Q: What does PBE give for the Au-Ga compound AuGa$_2$ [#225]?
A: The density of states N(E) averaged over approximately E$_F$ ± 0.4 eV is 0.325 states/eV per atom.

Q: What does LDA give for half-Heusler NiTiGe?
A: The harmonic mean of the directional hole effective masses is 0.877 m_e, the arithmetic mean of the Voigt and Reuss shear moduli is 95.54 GPa, the E$_{VRH}$ is 242.1 GPa, the stiffness matrix element C11 is 283.8 GPa and the stiffness matrix element C12 is 118.0 GPa.

Q: What does PBEsol give for rock-salt TaC [Fm-3m]?
A: The stiffness matrix element C44 is 181.9 GPa, the ν$_H$ is 0.229, the longitudinal wave velocity of the polycrystalline aggregate is 6.679 km/s, the transverse elastic wave velocity in the polycrystal is 3.960 km/s and the Θ$_D$ (elastic) is 587.6 K.
Experimentally, TaC (Fm-3m) has a C44 of 153 GPa (B1, single crystal, ultrasonics), a Poisson's ratio of 0.24 (face centered cubic) and a Debye temperature of 572 K (NaCl type, from elastic constants).

Task: estimate the PBEsol result for rutile SnO2 [P42/mnm] (at 3 GPa).
Answer: a-axis lattice constant 4.745 Å, c-axis lattice parameter 3.212 Å, density 6.921 g/cm³, average distance from each atom to its closest neighbor 2.054 Å, shortest O–neighbor distance in the first coordination shell 2.054 Å and distance from O to its farthest first-shell neighbor 2.067 Å
Experiment gives SnO2 (P42/mnm) at ambient pressure a density of 6.95 g/cm³ (298 K). Experiment gives SnO2 (tetragonal, P42/mnm) at ambient pressure a = 4.737, c = 3.185 Å.

Q: What does PBEsol give for GaAl2N2As [I-4m2]?
A: The density of states N(E) averaged over approximately E$_F$ ± 0.2 eV is 0.153 states/eV per atom, the arithmetic mean of the Voigt and Reuss shear moduli is 56.06 GPa, the E$_{VRH}$ is 147.3 GPa, the stiffness matrix element C11 is 194.7 GPa, the stiffness matrix element C12 is 90.29 GPa and the stiffness matrix element C13 is 110.9 GPa.

Q: What does PET-OMAD-S (machine-learned potential) give for alpha-GeTe [R3m]?
A: The arithmetic mean of the Voigt and Reuss shear moduli is 27.53 GPa, the E$_{VRH}$ is 67.19 GPa, the stiffness matrix element C11 is 88.26 GPa, the stiffness matrix element C12 is 20.10 GPa, the stiffness matrix element C13 is 27.52 GPa and the stiffness matrix element C33 is 46.54 GPa.
When GeTe (R3m) is measured, the shear modulus is 20 GPa (resonant ultrasound spectroscopy at room temperature) and the Young's modulus is 58.5 GPa (rhombohedral, ceramic, 300 K, derived from ultrasonic sound velocities).

Q: What does LDA give for alpha-quartz SiO$_2$ [#152] (biaxially strained by +2% in the (0001) plane)?
A: The conduction-band effective mass is 0.62 m_e.
As measured, SiO2 (amorphous) has an electron mass of 0.5 m_e (film, tunnelling effective mass, thermally grown thin oxide, Fowler-Nordheim tunnelling).

Task: estimate the PET-MAD-S 1.6 (machine-learned potential) result for rock-salt NaBr [#225] (biaxially strained by -0.5% in the (110) plane).
Answer: volume per atom 26 A^3/atom
In the lab, unstrained NaBr (Fm-3m) shows a volume of 26.64 Å³/atom (diffraction).

Task: estimate the PBE+D3(BJ) result for Janus SnSSe [#156] (biaxially strained by +3% in the (0001) plane).
Answer: calculated minimum direct band gap 0.494 eV

Task: estimate the PBEsol result for double perovskite WMgBa$_2$O$_6$.
Answer: calculated minimum direct band gap 2.923 eV

Q: What does rVV10 give for D022 Al$_3$Ti [#139] (under 3 GPa)?
A: The lowest zone-center optical phonon frequency (negative if imaginary) is 206.1 cm-1.

Task: estimate the PBEsol result for the Nb-Pt compound NbPt$_2$ [#71].
Answer: bulk modulus 275 GPa

Q: What does PBE give for CsO$_3$Br [#160]?
A: The volume per atom is 23 A^3/atom.

Q: What does r2SCAN give for HfTiCN [#123]?
A: The directionally averaged resistivity–mean free path product is 10.27 10⁻¹⁶ Ω m², the ab-plane ρ × λ is 10.45 10⁻¹⁶ Ω m², the out-of-plane (c-axis) ρλ product is 9.943 10⁻¹⁶ Ω m², the ν$_H$ is 0.200, the longitudinal wave velocity of the polycrystalline aggregate is 7.511 km/s and the transverse elastic wave velocity in the polycrystal is 4.598 km/s.
Measurements on HfTiCN (alloy, Fm-3m) find a Poisson's ratio of 0.21 (sound velocity).

Task: estimate the PBEsol result for CuAu-ordered GaAlAs2 [P-4m2].
Answer: arithmetic mean of the Voigt and Reuss shear moduli 41.11 GPa, E$_{VRH}$ 103.4 GPa, ν$_H$ 0.257, H$_V$ (empirical estimate) 6.207 GPa and longitudinal wave velocity of the polycrystalline aggregate 5.296 km/s

Task: estimate the r2SCAN result for rock-salt ZrN (biaxially strained by -1% in the (001) plane).
Answer: density of states N(E) averaged over approximately E$_F$ ± 0.2 eV 0.319 states/eV per atom, average v$_F$ 10.51 10⁵ m/s, unscreened plasma energy averaged over polarisation directions 9.035 eV, bare in-plane plasma frequency ω$_p$,ab 9.085 eV, intraband plasma energy for polarisation parallel to the c axis 8.933 eV and directionally averaged resistivity–mean free path product 6.587 10⁻¹⁶ Ω m²
Measurements on ZrN (Fm-3m) find a plasma energy of 8.07 eV (film, 295 K, Drude-Lorentz fit to published optical spectra) and a plasma energy of 7.66 eV (film, 295 K, Drude-Lorentz fit to published optical spectra).

Q: What does PBEsol give for TaN (tantalum nitride) [#186]?
A: The volume per atom is 13 A^3/atom.
In the lab, TaN (P6/mmm) shows a volume of 11.28 Å³/atom (diffraction).

Task: estimate the PBEsol+D3(BJ) result for blue gold (In$_2$Au) (biaxially strained by -2% in the (001) plane).
Answer: density of states N(E) averaged over approximately E$_F$ ± 0.2 eV 0.314 states/eV per atom, average v$_F$ 11.92 10⁵ m/s and mean in-plane normal stress in the tension-positive convention -1.865 GPa

Task: estimate the PET-OMAD-S+D3(BJ) (machine-learned potential) result for CaZn$_2$As$_2$ (calcium zinc arsenide) [#164] (under 4 GPa).
Answer: volume per atom 18 A^3/atom
In experiments on CaZn2As2 (P-3m1) at ambient pressure, the volume is 21.03 Å³/atom (diffraction).

Q: What does PBEsol give for the Ru-Pt compound Ru$_2$Pt [#164]?
A: The electrical resistivity at 300 K is 9 micro-ohm cm.

Q: What does LAK give for ordered Cs$_{0.75}$K$_{0.25}$Br [#221] (remark: doubtful: it includes the strain energy of another functional's geometry)?
A: The excess enthalpy over a mechanical mixture of Fm-3m KBr and Fm-3m CsBr is 32.42 meV/atom.

Task: estimate the r2SCAN result for MgGeAs$_2$ [#156] (remark: doubtful: the result may have an error that comes from the set-up or the analysis).
Answer: average As-site bond length (first coordination sphere) 2.568 Å

Q: What does PET-MAD-S 1.6 (machine-learned potential) give for CdPbSe2 [P-4m2] (remark: without LO-TO splitting)?
A: The ω$_{max}$(Γ) is 155 cm-1.

Q: What does LDA give for w-BN [#186] (under 10 GPa)?
A: The conduction-band effective mass is 0.41 m_e.